Computed values

PET-OMAD-S (machine-learned potential) run on ZnCN₂ (space group R-3m) finished: volume = 11 Å³/atom [experimental value: ZnCN2 (I-42d): volume = 13.16 Å³/atom (293 K, diffraction)]
rVV10 run on MoTiW₂Se₈ (space group Pmm2) finished: volume = 22 Å³/atom
r2SCAN meta-GGA run on PdNi2Sn4 (space group R-3m), at 8 GPa finished: volume = 18 Å³/atom
HSE06 hybrid DFT run on L12 Ni₃Cr (remark: doubtful) finished: volume = 11 Å³/atom